Calculated properties

We ran OFR2 on Na<sub>3</sub>ScO<sub>3</sub> (space group Pm-3m, #221) and found that its atomic volume is 13 Å³ per atom. We ran AM05 on Ra<sub>2</sub>TlTaO<sub>6</sub> (space group Fm-3m, #225) and found that its computed minimum direct band gap is 2.307 eV. When In<sub>2</sub>Ga<sub>5</sub>As<sub>7</sub> (space group R3m, #160) is calculated with HSEsol, the computed minimum direct band gap is 0.727 eV and the direction-averaged hole mass m<sub>h</sub> (harmonic mean) is 0.162 m_e. When V<sub>3</sub>Mo (space group Cmcm, #63) is calculated with HSE06, the DOS near E<sub>F</sub> (about ±0.2 eV) is 1.005 states/eV per atom. When 18R-ZnS (space group R3m) is calculated with rev-vdW-DF2, the atomic volume is 20 Å³ per atom. Experimentally, ZnS (8-layer polytype, P63mc) has a volume of 19.71 Å³/atom (diffraction). When Hg5 S1 Se1 Te3 (space group R3m) (ε = +2% along [0001], all other strain components zero) is calculated with LDA, the computed E<sub>gap</sub> is 0.0 eV. When CaLaRuNi (space group Amm2) is calculated with r2SCAN, the density ρ is 6.027 g/cc, the average nearest-neighbor distance is 2.662 angstrom, the cell parameter a is 4.084 angstrom, the b lattice parameter is 4.296 angstrom, the lattice parameter c is 10.64 angstrom and the average Ru-site bond length (2 nearest neighbors) is 2.336 angstrom. When NbIrLi (space group P-62m) is calculated with HSE12s (remark: doubtful), the DOS near E<sub>F</sub> (about ±0.2 eV) is 0.643 states/eV per atom. We ran QSGW on ScAl<sub>3</sub>N<sub>4</sub> (space group Amm2, #38) ((010) plane strained biaxially by +2%) and found that its computed E<sub>gap</sub> is 4.9 eV. When IrRh<sub>3</sub>In<sub>4</sub> (space group Im-3m, #229) is calculated with RPA@r²SCAN, the mixing energy relative to RhIn and IrIn in the Pm-3m structure is 0.663 meV atom⁻¹. When MoN2 (space group P63/mmc) (+2.4% uniaxial strain along [11-20]) is calculated with HSE06, the computed minimum direct band gap is 1.486 eV. We ran EV93 on MgAl<sub>2</sub>SnO<sub>6</sub> (space group R3, #146) and found that its computed E<sub>gap</sub> is 3.9 eV. We ran PBEsol+D3(BJ) on CSe<sub>2</sub> (space group Cmce, #64) (at a pressure of 3 GPa) and found that its softest optical mode frequency at q = 0 (negative if unstable) is 60.68 cm⁻¹. When MgAuZn<sub>2</sub> (space group I4/mmm, #139) is calculated with PBEsol, the softest optical mode frequency at q = 0 (negative if unstable) is 108.6 cm⁻¹, the phonon-limited basal-plane resistivity at room temperature is 5.486 μΩ-cm, the ρ<sub>ph</sub>(300 K) along c is 10.77 μΩ-cm, the λ<sub>e</sub>-ph is 0.257 and the electronic mean free path ℓ at room temperature is 20.57 nm. When ScPt2Zn (space group I4/mmm) (-2.25% uniaxial strain along [100]) is calculated with SCAN+rVV10, the computed E<sub>gap</sub> is 0.0 eV. We ran r2SCAN on YZn4Ag (space group F-43m) and found that its ΔE<sub>f</sub> is -0.2 eV/atom.